compound	space group	case	theory	remark	result	experimental value
hexagonal strontium sulphide (SrS)	P6_3/mmc	-	PET-OMAD-S+D3(BJ) (machine-learned potential)	-	average lattice thermal conductivity at 300 K 9.008 W m-1 K-1; phonon thermal conductivity perpendicular to the c-axis at 300 K 9.451 W m-1 K-1; lattice contribution to the c-axis thermal conductivity at 300 K 8.120 W m-1 K-1; average lattice thermal conductivity of the isotopically pure crystal at 300 K 9.063 W m-1 K-1	-
monoclinic ordered FrRb0.5K1.5H3	Cm	-	DD-PBE0	-	calculated E_g (direct) 4.660 eV	-
orthorhombic perovskite lanthanum gallate	-	applied [001]–[010] shear of +3%	hybrid DFT (HSE06)	-	calculated band-gap energy 5.41 eV	unstrained LaGaO3 (Pnma): band gap 4.4 eV
tetragonal silver cadmium gallium sulfide AgCd2GaS4	I-42m	-	hybrid DFT (HSE06)	-	calculated E_g (direct) 2.131 eV	AgCd2GaS4 (orthorhombic, Pmn21): optical gap 2.15 eV (300 K)
monoclinic Cd2 Pb1 S1 Se2	Cm	-	DFT (r2SCAN)	doubtful	hole eff. mass (directional harmonic avg.) 0.977 mₑ	-
trigonal Ga2 In2 N1 Sb3	P3m1	-	hybrid DFT (HSE06)	-	near-Fermi-level density of states (DOS, window half-width ≈ 0.2 eV) 0.113 states/eV per atom	-
hexagonal ordered Ta1.5Nb0.5VN3	P-6	-	DFT (r2SCAN)	-	near-Fermi-level density of states (DOS, window half-width ≈ 0.4 eV) 0.227 states/eV per atom	-
tetragonal Mg-Y-Ag compound Mg2Y3Ag	P4/mmm	-	PET-OMat-S (machine-learned potential)	-	bulk modulus 46 GPa	-
tetragonal diniobium nitride (Nb2N)	P4_2/mnm	-	DFT (r2SCAN)	-	(ρλ)_c 9.246 10⁻¹⁶ Ω m²	-
AgIn5	P4/mmm	-	PET-OMAD-S (machine-learned potential)	-	formation energy 0.00 eV/atom	-
orthorhombic hafnium tantalum boride HfTaB4	Pmmm	-	SevenNet-l3i5 (machine-learned potential)	without LO-TO splitting	top zone-centre optical mode 800 1/cm	-
tetragonal carbon dioxide (CO2)	P4_2/mnm	-	TPSSh	-	calculated band-gap energy 8.01 eV	-
orthorhombic Ca1 Ir1 La1 Ru1 Sn2	Pmm2	-	hybrid DFT (HSE06)	-	calculated band-gap energy 0.00 eV	-
tetragonal B1 Ga3 P4	P-4m2	biaxially strained by +1.5% in the (001) plane	MACE-MPA-0+D3(BJ) (machine-learned potential)	without LO-TO splitting	top zone-centre optical mode 508 1/cm	-
orthorhombic rubidium indium bromide RbInBr3	Imm2	-	DFT (r2SCAN)	-	formation energy -1.50 eV/atom	-
tetragonal barium magnesium silver silicide BaMg2AgSi	I4mm	-	DFT (LDA)	-	volume per atom 23.6 Å³ per atom	-